First-principles data

phenakite (beryllium orthosilicate)
functional: r²SCAN
mean sound velocity (Debye average): 6.56 km/s
maximum sound velocity over all directions: 11.66 km/s
slowest speed of sound in any crystal direction: 5.56 km/s
acoustic impedance Z (polycrystal): 31.3 MRayl
minimum lattice thermal conductivity at 300 K (Cahill model): 1.74 W/mK
experimental value: mean speed of sound = 6.473 km/s (measured elastic constants)

CrWO4 (space group Cmmm)
functional: r2SCAN+U
mean sound velocity (Debye average): 4.36 km/s
maximum sound velocity over all directions: 8.45 km/s
slowest speed of sound in any crystal direction: 2.61 km/s
acoustic impedance Z (polycrystal): 56.5 MRayl
minimum lattice thermal conductivity at 300 K (Cahill model): 1.37 W/mK

BIT (space group I-43d)
functional: r²SCAN
mean sound velocity (Debye average): 2.46 km/s
maximum sound velocity over all directions: 3.93 km/s
slowest speed of sound in any crystal direction: 2.06 km/s
acoustic impedance Z (polycrystal): 22.9 MRayl
minimum lattice thermal conductivity at 300 K (Cahill model): 0.66 W/mK

CuPt2TiO7 (space group P-1)
functional: r2SCAN+U
mean sound velocity (Debye average): 3.15 km/s
maximum sound velocity over all directions: 6.46 km/s
slowest speed of sound in any crystal direction: 2.16 km/s
acoustic impedance Z (polycrystal): 48.8 MRayl
minimum lattice thermal conductivity at 300 K (Cahill model): 1.11 W/mK